First-principles data

Formula  Space group  System  lab value  Method  Remark  Result
rocksalt scandium monoselenide  -  In on the Sc site, 1 in 16  -  DFT (PBEsol)  -  lattice constant a 5.439 Å; mean distance from the doped site to its 6 nearest neighbours 2.782 Å; change in volume per atom 2.395 %
MgScPt  No. 62  -  -  r2SCAN meta-GGA  -  lattice constant a 6.671 Å; lattice constant b 4.114 Å; lattice constant c 8.286 Å; density 7.722 g/cm³; mean distance to the nearest neighbour 2.710 Å; shortest distance between two atoms 2.683 Å
CaTe3O8  C2/c  -  a = 12.576 Å (single crystal, single-crystal X-ray diffraction, on the paper's own axes)  HSE06 hybrid DFT  -  lattice constant a 12.67 Å; lattice constant b 5.746 Å; lattice constant c 9.981 Å; β of the conventional cell 115.8 °
Sc2RuNi  No. 225  -  -  r2SCAN meta-GGA  -  lattice constant a 6.337 Å; density 6.518 g/cm³; mean distance to the nearest neighbour 2.744 Å; shortest distance between two atoms 2.744 Å
tin telluride  No. 62  Se on the Te site, 25% Se  -  r2SCAN+rVV10  -  lattice constant a 12.03 Å; lattice constant b 4.341 Å; lattice constant c 4.758 Å; mean distance from the doped site to its 3 nearest neighbours 2.783 Å; change in volume per atom -3.687 %
ordered CdS0.375Se0.625  No. 156  As on the Se site (site 2 of 5), 1 in 15  -  r2SCAN meta-GGA  -  lattice constant a 4.261 Å; lattice constant c 27.99 Å; mean distance from the doped site to its 4 nearest neighbours 2.600 Å; change in volume per atom -0.069 %
Pd3Ge4  No. 166  -  -  r2SCAN meta-GGA  -  lattice constant a 3.940 Å; lattice constant c 27.18 Å
kotoite-type Co3B2O6  -  -  a = 4.529, b = 5.462, c = 8.436 Å (diffraction, on the paper's own axes)  r2SCAN meta-GGA  not the ground state  lattice constant a 4.532 Å; lattice constant b 5.457 Å; lattice constant c 8.368 Å
FeCoNi3  No. 156  Ga on the Ni site (site 6 of 6), 16.7% Ga  -  DFT (PBEsol)  -  lattice constant a 2.503 Å; lattice constant c 19.90 Å; mean distance from the doped site to its 12 nearest neighbours 2.497 Å; change in volume per atom 2.551 %
ZrFe10Si2  No. 12  -  -  r2SCAN meta-GGA  -  lattice constant a 9.515 Å; lattice constant b 8.307 Å; lattice constant c 4.742 Å
Hf2GaAs3  No. 115  Al on the Ga site, 1 in 8  -  r2SCAN meta-GGA  -  lattice constant a 3.669 Å; lattice constant c 8.244 Å; mean distance from the doped site to its 8 nearest neighbours 2.745 Å; change in volume per atom 0.064 %
ScZn2Ga  No. 123  Pb on the Ga site, 1 in 8  -  r2SCAN meta-GGA  -  lattice constant a 4.034 Å; lattice constant c 4.126 Å; mean distance from the doped site to its 12 nearest neighbours 2.967 Å; change in volume per atom 2.133 %
Ti  P6/mmm  Nb substituting for Ti (11-fold site), 1 in 48  -  r2SCAN meta-GGA  -  lattice constant a 4.574 Å; lattice constant c 2.821 Å; mean distance from the doped site to its 11 nearest neighbours 2.881 Å; change in volume per atom 0.173 %
Heusler MnCo2Sn  -  Cr on the Sn site, 1 in 8  -  r2SCAN meta-GGA  doubtful  lattice constant a 5.928 Å; mean distance from the doped site to its 8 nearest neighbours 2.428 Å; change in volume per atom -1.150 %
6H-zinc sulfide  -  Se on the S site (site 1 of 3), 1 in 24  -  r2SCAN meta-GGA  -  lattice constant a 3.818 Å; lattice constant c 18.73 Å; mean distance from the doped site to its 4 nearest neighbours 2.418 Å; change in volume per atom 0.641 %
Y3PdCu2  No. 123  -  -  r2SCAN meta-GGA  -  lattice constant a 3.474 Å; lattice constant c 10.45 Å